DFT results

With DFT-PBE, we obtain for Cu2ScGaO4 (P-3m1) a calculated band gap Eg of 0.89 eV.

Calculations on an isolated sheet of ScSb3SeTe5 with DFT-PBEsol yield a calculated band gap Eg of 0.66 eV.

With DFT (r2SCAN), we obtain for Sc3Ru2 (P63/m) a calculated band gap Eg of 0.00 eV.

Calculations on Rb2TaNbO6 (Fm-3m) (on the lattice of K2TaNbO6) with PBE0 yield a calculated band gap Eg of 3.83 eV.

Measurements on unstrained ZrSe2 (P-3m1) find an optical gap of 1.2 eV (nominal composition, actually Se-deficient, optical measurements). Calculations on zirconium diselenide (ZrSe2) (P-3m1) (+2% uniaxial strain along [1-100], other dimensions held) with hybrid DFT (HSE06) yield a calculated band gap Eg of 0.67 eV.

Calculations on YInF6 (P4/mmm) (-0.75% biaxial strain in the (110) plane) with HSE06@PBE yield a calculated band gap Eg of 6.79 eV.

With GLLB-SC, we obtain for CaTi2GeO6 (Fm-3m) (at 9 GPa) a calculated band gap Eg of 4.26 eV.

With HSE06@PBE, we obtain for Ga2AlAs3 (Imm2) (+4.5% biaxial strain in the (001) plane) a calculated band gap Eg of 0.91 eV.

Calculations on gamma-yttrium disilicate (P21/c) (-0.75% biaxial strain in the (001) plane) with HSE06@PBE yield a calculated band gap Eg of 6.84 eV.

With PBE0, we obtain for YYbAl2O6 (P-3m1) (+2.4% shear strain between [1-100] and [0001]) (remark: 4f levels left out) a calculated band gap Eg of 6.14 eV.

In the lab, BeSe (F-43m) shows a band gap of 4.0 eV. Calculations on B1 beryllium selenide with DFT (r2SCAN) yield a calculated band gap Eg of 0.30 eV.

Experiment gives unstrained Ti5Ge3 (P63/mcm) a band gap of 0 eV (metallic, no gap). Calculations on Ti5Ge3 (P63/mcm) (-3% uniaxial strain along [1-100]) with DFT-PBEsol yield a calculated band gap Eg of 0.00 eV.

With DFT-PBE, we obtain for Ba3Zr2O7 (I4/mmm) a calculated band gap Eg of 3.17 eV.

With LDA+SOC, we obtain for Ge2N2O (Cmc21) a calculated band gap Eg of 2.85 eV.

With hybrid DFT (HSE06), we obtain for KNaGa2Te4 (I422) (+1% uniaxial strain along [110]) a calculated band gap Eg of 1.09 eV.

Calculations on Ni6Ge2P (P-62m) (+1% biaxial strain in the (0001) plane) with DFT (LDA) yield a calculated band gap Eg of 0.00 eV.

With DFT-PBE, we obtain for NaLaAg10 (P6/mmm) a calculated band gap Eg of 0.00 eV.

When unstrained MoTe2 (P63/mmc) is measured, the band gap is 1.0 eV (indirect, bulk). With DFT (LDA), we obtain for 2H-molybdenum ditelluride (+2.4% uniaxial strain along [1-100]) a calculated band gap Eg of 0.56 eV.

With WC, we obtain for KCuH2O2 (Amm2) a calculated band gap Eg of 0.00 eV.

Calculations on BiScO3 (P3m1) with GW (G₀W₀@PBE) yield a calculated band gap Eg of 1.92 eV.

With PW91, we obtain for phenacite-type germanium nitride (-0.5% biaxial strain in the (0001) plane) a calculated band gap Eg of 1.79 eV.

With GLLB-SC, we obtain for HfSn3O8 (C2/m) a calculated band gap Eg of 3.92 eV.

Calculations on SnSi3 (P-4m2) with HSE06@PBE yield a calculated band gap Eg of 0.68 eV.

In experiments on unstrained KLaTiO4 (P4/nmm), the band gap is 4.09 eV (powder). With hybrid DFT (HSE06), we obtain for layered perovskite KLaTiO4 (-1.6% biaxial strain in the (001) plane) a calculated band gap Eg of 4.15 eV.